Calculated properties

[PBEsol] T2-Al2C2Mg: formation energy = -0.09 eV/atom
[PBE] AgCNi3 (space group #221), on the lattice of MgCNi3: magnetic moment = 0.00 μB/atom
[PET-OMat-S (machine-learned potential)] 3C-CSi (space group #216), +2% uniaxial strain along [110]: volume = 10.6 Å³/atom [expt.: unstrained CSi (F-43m): volume = 10.35 Å³/atom (diffraction)]
[r2SCAN] LuVSe4 (space group I41/amd): hole mass (harmonic mean over directions) = 0.899 m_e
[PBEsol] rock-salt NaBr (space group Fm-3m): longitudinal speed of sound in a polycrystal = 3.458 km/s, transverse speed of sound in a polycrystal = 1.958 km/s, elastic Debye temperature = 218.9 K [expt.: longitudinal speed of sound = 3.284 km/s (298 K), transverse speed of sound = 1.885 km/s (298 K), Debye temperature = 225 K (cubic, single crystal)]
[WC] Ir, -1.5% biaxial strain in the (001) plane: density of states within about 0.2 eV of the Fermi level = 0.874 states/eV per atom, mean Fermi velocity = 8.188 10⁵ m/s, Drude plasma energy (mean over directions) = 10.97 eV, Drude plasma energy (in the basal plane) = 10.89 eV, Drude plasma energy (along c) = 11.15 eV, resistivity times mean free path, ρλ (mean over directions) = 3.609 10⁻¹⁶ Ω m² [expt.: Ir (Fm-3m): product of resistivity and mean free path = 3.8 10⁻¹⁶ Ω m² (film, 295 K, by Fuchs' model, Fuchs-Sondheimer fit of resistivity against thickness)]
[PBEsol] rock-salt CaSe, +2% uniaxial strain along [001]: theoretical smallest direct gap = 2.820 eV [expt.: unstrained CaSe (NaCl type, Fm-3m): smallest direct gap = 4.9 eV (single crystal, 2 K, direct gap at X point)]
[PBE] C (space group #227): volume = 5.7 Å³/atom [expt.: volume = 5.67 Å³/atom (diffraction)]
[PBE] Co6TaTi (space group #187): formation energy = -0.22 eV/atom
[SCAN] Br4K2Pd (space group #123), +2% uniaxial strain along [001]: volume = 33.8 Å³/atom [expt.: unstrained Br4K2Pd (P4/mmm): volume = 33.79 Å³/atom (diffraction)]
[revTPSS] antifluorite Rb2Se (space group Fm-3m), -1.5% biaxial strain in the (001) plane: theoretical band gap = 2.18 eV
[PBEsol] F6KMg2Rb (space group #225): density = 3.667 g/cm³, mean distance to the nearest neighbour = 2.177 Å, lattice constant a = 8.043 Å, mean distance from K to its 12 nearest neighbours = 2.844 Å, mean distance from Rb to its 12 nearest neighbours = 2.844 Å